Calculated properties

Task: estimate the DFT-HSE06 result for monoclinic Rb<sub>2</sub>ThSe<sub>3</sub> (#12).
Answer: computed band gap 3.43 eV

Task: estimate the DFT-r2SCAN result for cubic Ti<sub>3</sub>Pd<sub>2</sub>CdO (#227).
Answer: root-mean-square Fermi velocity 2.05 10⁵ m/s, plasma frequency along a 2.02 eV, plasma frequency along b 2.02 eV and plasma frequency along c 2.02 eV

Q: What does r²SCAN+rVV10 give for zinc-blende cuprous iodide?
A: The formation energy is -0.17 eV per atom.
As measured, it has a formation enthalpy of -67.8 kJ/mol, or -0.351 eV/atom (298.15 K).

Task: estimate the r²SCAN+rVV10 result for orthorhombic Cs<sub>2</sub>SiICl<sub>3</sub> (#62).
Answer: net magnetic moment 0.00 μB per atom

Task: estimate the DFT-HSE06 result for tetragonal Ru<sub>3</sub>ZnSi<sub>4</sub> (#118).
Answer: computed band gap 0.90 eV

Q: What does DFT-r2SCAN give for tetragonal CuAl<sub>3</sub>Sb<sub>2</sub>Te<sub>2</sub> (#115)?
A: The volume is 28.4 Å³ per atom.

Q: What does Boltzmann equation in r²SCAN give for HfZrO4 (Cmmm) (temperature: 300, grain: 20)?
A: The mean lattice thermal conductivity at 300 K by the Boltzmann equation in r2SCAN is 19.93 W/(m K), the lattice thermal conductivity in its worst direction at 300 K by the Boltzmann equation in r2SCAN is 15.16 W/(m K), the ratio of the best direction's lattice thermal conductivity to the worst's at 300 K by the Boltzmann equation in r2SCAN is 1.83, the mean width of the phonons, as a share of their frequency, at 300 K by the Boltzmann equation in r2SCAN is 1.73 %, the share of the lattice thermal conductivity that is tunnelling between modes at 300 K by the Boltzmann equation in r2SCAN is 1.47 % and the mean lattice thermal conductivity in r2SCAN at 300 K in grains of 20 nm is 7.7 W/(m K).

Q: What does DFT-r2SCAN give for tetragonal Fe<sub>2</sub>VAl (#119)?
A: The net magnetic moment is 0.80 μB per atom.

Q: What does PBE0 give for LuBO3 (R-3c)?
A: The electronic permittivity is 2.87, the lowest optical vibration at Γ is 34 cm⁻¹ and the highest vibration at Γ, with the longitudinal shift is 1417 cm⁻¹.

Q: What does DFT-HSE06 give for monoclinic AgBi<sub>3</sub>O<sub>6</sub> (#14)?
A: The computed band gap is 2.23 eV.

Task: estimate the r²SCAN+rVV10 result for triclinic Cu<sub>4</sub>CdZnP<sub>16</sub> (#2).
Answer: bulk modulus 84 GPa

Q: What does DFT-r2SCAN give for trigonal Mg<sub>2</sub>BeSiB<sub>2</sub>C<sub>2</sub> (#156) (spin-orbit: if heavy)?
A: The resistivity at 300 K of a square wire 8 nm wide in r2SCAN, with any correction for spin-orbit coupling is 85.0 μΩ cm.

Task: estimate the DFT-r2SCAN result for tetragonal PdCu<sub>2</sub>Te (#139).
Answer: formation energy -0.07 eV per atom

Task: estimate the DFT-r2SCAN result for orthorhombic Fe<sub>2</sub>ZnGa<sub>4</sub>Ge (#58).
Answer: formation energy -0.03 eV per atom

Task: estimate the r²SCAN+rVV10 result for Cs4ZnBeSn2Te8 (Cc) (temperature: 300).
Answer: lattice thermal conductivity in its best direction at 300 K by the Boltzmann equation in r2SCAN 0.38 W/(m K), mean lattice thermal conductivity with one isotope of each element at 300 K by the Boltzmann equation in r2SCAN 0.31 W/(m K), share of the heat-carrying phonons' scattering that is by four-phonon collisions at 300 K by the Boltzmann equation in r2SCAN 17.8 %, free path beyond which half of the heat is carried at 300 K by the Boltzmann equation in r2SCAN 16.5 nm, lattice thermal conductivity along a at 300 K by the Boltzmann equation in r2SCAN 0.38 W/(m K) and lattice thermal conductivity along b at 300 K by the Boltzmann equation in r2SCAN 0.35 W/(m K)

Q: What does DFT-HSE06 give for MgBe2S3 (Cmc21) (temperature: 300)?
A: The lattice thermal conductivity in its best direction at 300 K by the Boltzmann equation in HSE06 is 27.23 W/(m K), the mean lattice thermal conductivity with one isotope of each element at 300 K by the Boltzmann equation in HSE06 is 26.80 W/(m K), the share of the heat-carrying phonons' scattering that is by four-phonon collisions at 300 K by the Boltzmann equation in HSE06 is 5.2 %, the free path beyond which half of the heat is carried at 300 K by the Boltzmann equation in HSE06 is 199.6 nm, the lattice thermal conductivity along a at 300 K by the Boltzmann equation in HSE06 is 24.48 W/(m K) and the lattice thermal conductivity along b at 300 K by the Boltzmann equation in HSE06 is 27.23 W/(m K).

Task: estimate the r²SCAN+rVV10 result for BHSe (P63mc) (temperature: 300, grain: 20).
Answer: lattice thermal conductivity along c at 300 K by the Boltzmann equation in r2SCAN 1.82 W/(m K)

Q: What does r²SCAN+rVV10 give for monoclinic zinc diarsenide?
A: The formation energy is -0.20 eV per atom.
When it is measured, the formation enthalpy is -10 kcal/mol (298 K).

Q: What does DFT-r2SCAN give for bixbyite lanthanum(III) oxide (temperature: 300)?
A: The lattice thermal conductivity in its best direction at 300 K by the Boltzmann equation in r2SCAN is 6.47 W/(m K), the mean lattice thermal conductivity with one isotope of each element at 300 K by the Boltzmann equation in r2SCAN is 6.49 W/(m K), the share of the heat-carrying phonons' scattering that is by four-phonon collisions at 300 K by the Boltzmann equation in r2SCAN is 3.0 %, the free path beyond which half of the heat is carried at 300 K by the Boltzmann equation in r2SCAN is 96.9 nm, the lattice thermal conductivity along a at 300 K by the Boltzmann equation in r2SCAN is 6.47 W/(m K) and the lattice thermal conductivity along b at 300 K by the Boltzmann equation in r2SCAN is 6.47 W/(m K).

Task: estimate the DFT-HSE06 result for rhombohedral IrGaSi<sub>6</sub> (#148).
Answer: computed band gap 0.93 eV

Q: What does DFT-r2SCAN give for rhombohedral Y<sub>6</sub>TaO<sub>12</sub> (#148)?
A: The formation energy is -3.65 eV per atom.

Q: What does DFT-r2SCAN give for B3 aluminum antimonide?
A: The lattice thermal conductivity along a at 300 K by the Boltzmann equation in r2SCAN is 61.35 W/(m K), the lattice thermal conductivity along b at 300 K by the Boltzmann equation in r2SCAN is 61.35 W/(m K), the lattice thermal conductivity along c at 300 K by the Boltzmann equation in r2SCAN is 61.35 W/(m K), the free path beyond which half of the heat is carried at 300 K by the Boltzmann equation in r2SCAN is 345.5 nm, the mean lattice thermal conductivity with one isotope of each element at 300 K by the Boltzmann equation in r2SCAN is 64.86 W/(m K) and the share of the heat-carrying phonons' scattering that is by four-phonon collisions at 300 K by the Boltzmann equation in r2SCAN is 23.8 %.
In the lab, it shows a thermal conductivity of 0.6 W/(cm K) (298 K, lattice part) and a thermal conductivity of 56 W/(m K) (300 K).

Q: What does harmonic phonons (r²SCAN, with PBEsol+U's Born charges) give for orthorhombic Sn<sub>7</sub>Ir<sub>3</sub>O<sub>20</sub> (#65)?
A: The lowest optical phonon at Γ (negative if imaginary) by r2SCAN is 63 cm⁻¹, the highest phonon at Γ without the LO shift by r2SCAN is 768 cm⁻¹, the lowest phonon among the waves that double the cell (negative if imaginary) by r2SCAN is 32 cm⁻¹, the most imaginary phonon (negative, or 0 if there is none) by r2SCAN is 0 cm⁻¹, the top of the phonon spectrum by r2SCAN is 770 cm⁻¹ and the mean phonon frequency by r2SCAN is 387 cm⁻¹.

Task: estimate the r²SCAN+rVV10 result for the (2-1-16) surface plane of rhombohedral Zr<sub>2</sub>Te<sub>3</sub> (#148).
Answer: work function 4.06 eV

Task: estimate the DFT-r2SCAN result for Bi3Ir8Sb5Se6S2 (P1).
Answer: density 11.34 g/cm³, energy above competing phases 12 meV/atom and cohesive energy 4.51 eV/atom

Q: What does DFT-r2SCAN give for the (0001) surface plane of rhombohedral Zr<sub>2</sub>BS (#166)?
A: The work function is 4.82 eV.

Q: What does DFT-r2SCAN give for tetragonal Mg<sub>2</sub>CuGa<sub>4</sub> (#123)?
A: The net magnetic moment is 0.00 μB per atom.

Q: What does r²SCAN+rVV10 give for rhombohedral Ag<sub>2</sub>HgZn<sub>2</sub> (#166)?
A: The spin polarisation of the current, negative for the minority spin is 0.00 %, the root-mean-square Fermi velocity is 11.36 10⁵ m/s, the lowest plasma frequency of any direction is 6.90 eV, the resistivity times mean free path is 11.7 10⁻¹⁶ Ω m², the resistivity times mean free path, along the best axis is 11.6 10⁻¹⁶ Ω m² and the resistivity times mean free path, along the worst axis is 11.8 10⁻¹⁶ Ω m².

Task: estimate the r²SCAN+rVV10 result for monoclinic Bi<sub>3</sub>AsSe<sub>2</sub> (#15).
Answer: net magnetic moment 0.00 μB per atom

Q: What does DFT-r2SCAN give for 2H-LiNbS2 (P63/mmc)?
A: The shear modulus is 62 GPa and the Young's modulus is 149 GPa.

Task: estimate the isotropic Eliashberg theory in PBEsol result for tetragonal Mo<sub>3</sub>Tc<sub>2</sub>Si<sub>3</sub> (#87).
Answer: superconducting temperature by isotropic Eliashberg theory 14.6 K

Q: What does r²SCAN+rVV10 give for the (10-10) surface of CaIn2SbAs (P-3m1)?
A: The work function is 3.80 eV.